monoclinic GeP by PBE0@PBE → calculated minimum direct energy gap 1.776 eV [experimental value: band gap 0.9 eV]